Q: What does r2SCAN meta-GGA give for GaFeZr4 (No. 124)?
A: The mean atomic volume is 19.8 Å³/atom.

Q: What does r2SCAN meta-GGA give for Sc2Al3SiGe (Cm)?
A: The mean atomic volume is 17.3 Å³/atom.

Task: estimate the MACE-MPA-0 (machine-learned potential) result for Rh4NiFeS8 (No. 216).
Answer: mean atomic volume 16.3 Å³/atom

Q: What does PET-OMat-S (machine-learned potential) give for WTa3HfC5 (No. 107)?
A: The mean atomic volume is 11.3 Å³/atom.

Q: What does r2SCAN meta-GGA give for Mg3Te2Se (No. 71)?
A: The mean atomic volume is 24.4 Å³/atom.

Q: What does r2SCAN meta-GGA give for Cu2BaP4 (No. 139)?
A: The mean atomic volume is 18.9 Å³/atom.

Q: What does DFT (PBEsol) give for 4H-germanium?
A: The mean atomic volume is 23.0 Å³/atom.
When Ge (Fd-3m) is measured, the volume is 22.63 Å³/atom (298 K, diffraction).

Q: What does r2SCAN meta-GGA give for K2FrH3 (No. 164)?
A: The mean atomic volume is 26.2 Å³/atom.

Q: What does DFT (PBEsol) give for K2ZrF6 (potassium fluorozirconate) (No. 15)?
A: The mean atomic volume is 14.4 Å³/atom.
Experimentally, it has a volume of 14.49 Å³/atom (295 K, diffraction).

Task: estimate the DFT (PBEsol) result for Sc2S2Te (No. 71).
Answer: mean atomic volume 24.1 Å³/atom

Task: estimate the r2SCAN meta-GGA result for Ag7Pd2 (No. 162).
Answer: mean atomic volume 16.6 Å³/atom

Task: estimate the r2SCAN meta-GGA result for K2MnI2Cl4 (I4/mmm).
Answer: mean atomic volume 30.6 Å³/atom